PBEsol gives Al4PSb3 (space group Pmm2) (-1% biaxial strain in the (001) plane) a maximum distance from Sb to its first-shell neighbors of 2.682 Å and a (001) out-of-plane strain of 1.017 %.
PBE+D2 predicts that NbSbCl (space group R3m) has a near-Fermi-level density of states (DOS, window half-width ≈ 0.2 eV) of 0.511 states/eV per atom and a Fermi velocity averaged over the Fermi surface of 4.325 10⁵ m/s.
PBE gives W3TlO9 (space group P6mm) (-3.6% biaxial strain in the (10-10) plane) a near-Fermi-level density of states (DOS, window half-width ≈ 0.4 eV) of 0.141 states/eV per atom and an average in-plane stress (tensile positive) of -19.31 GPa.
PBE+D3 predicts that ZnGeN2 (zinc germanium dinitride) (space group R3m) has an atomic volume of 11.8 Å^3/atom. Experiment gives ZnGeN2 (Pna21) a volume of 11.40 Å³/atom (diffraction).
MACE-MPA-0 (machine-learned potential) predicts that In4PbSi (space group R3m) has an atomic volume of 28.3 Å^3/atom.
PBEsol predicts that Sr2HfSnO6 (space group I4/m) (-1% biaxial strain in the (001) plane) has a strain energy Es of 2.732 meV per atom and an average in-plane stress (tensile positive) of -3.067 GPa.
PET-OMat-S (machine-learned potential) gives ThRu2Ge2 (space group I4/mmm) a lowest optical-branch frequency at the BZ center (negative for an imaginary mode) of 81.40 cm^-1.
r²SCAN gives La2Mn2N3Cl3 (space group P-6m2) (on the lattice of In2Mn2N3Cl3) a total magnetic moment per atom of 0.70 Bohr magnetons per atom.
r²SCAN predicts that LiSbCr4O8 (space group Imm2) has a me* of 0.82 m_0.
PBE+D3(BJ) gives In3GaSe4 (space group P3m1) (-1.5% uniaxial strain along [1-100]) a theoretical bandgap of 0.42 eV.
PBEsol predicts that KLaHfTiO6 (space group F-43m) (at 8 GPa) has a theoretical bandgap of 2.45 eV.
rSCAN gives CeNi4Al (space group Cmmm) (remark: doubtful) a near-Fermi-level density of states (DOS, window half-width ≈ 0.2 eV) of 1.015 states/eV per atom.
PBE gives PtNi5 (space group Cmmm) (+1% uniaxial strain along [001]) a total magnetic moment per atom of 0.60 Bohr magnetons per atom.
SevenNet-l3i5 (machine-learned potential) gives Au2AgSb (space group P-6m2) a bulk elastic modulus of 89 GPa.
PBEsol gives GaAlN2 (space group P-4m2) an atomic volume of 10.9 Å^3/atom.
PBEsol gives stannite copper manganese tin sulfide (+0.75% biaxial strain in the (001) plane) a near-Fermi-level density of states (DOS, window half-width ≈ 0.2 eV) of 0.164 states/eV per atom, a spin polarization near the Fermi level of 26.42 %, a maximum spin magnetic moment on a single atom of 3.781 μ_B, a strain energy Es of 0.541 meV per atom and an average in-plane stress (tensile positive) of 0.585 GPa. Measurements on unstrained Cu2MnSnS4 (I-42m) find an ordered moment of 4.28 μB (single crystal, for Mn, 2 K, single-crystal neutron diffraction).
LDA predicts that chalcopyrite cadmium germanium diarsenide (+1.5% biaxial strain in the (001) plane) has an atomic volume of 24.6 Å^3/atom.
PBE+D4 gives body-centered cubic elemental potassium an atomic volume of 70.5 Å^3/atom. Experimentally, it has a volume of 75.62 Å³/atom (diffraction).
PBEsol predicts that Fe4PtNi3 (space group P4/mmm) has an atomic volume of 11.5 Å^3/atom.
PBE gives Ge3Si5C4 (space group Pm) (+1.6% biaxial strain in the (100) plane) (remark: doubtful) a strain energy Es of 3.376 meV per atom.
rigid-ion Morse (force field) predicts that MgSiO3 (magnesium metasilicate) (space group C2/m) (remark: without LO-TO splitting) has a maximum zone-center phonon frequency (no LO-TO splitting) of 924 cm^-1. Experimentally, MgSiO3 (R-3) has a highest zone-centre phonon of 802 cm⁻¹ (powder, 293 K, Raman spectroscopy).
GFN1-xTB (tight binding) gives Ga4Al4NP7 (space group Cm) (+2.4% shear strain between [001] and [010]) a strain energy Es of 1.469 meV per atom and a stress in shear of 0.954 GPa.
r²SCAN predicts that rock-salt stannous selenide (+1% biaxial strain in the (001) plane) has an atomic volume of 27.5 Å^3/atom. Experiment gives unstrained SnSe (Fm-3m) a volume of 27.27 Å³/atom (diffraction).
PBEsol gives NbPtNi (space group Imm2) a formation energy of -0.52 eV/atom.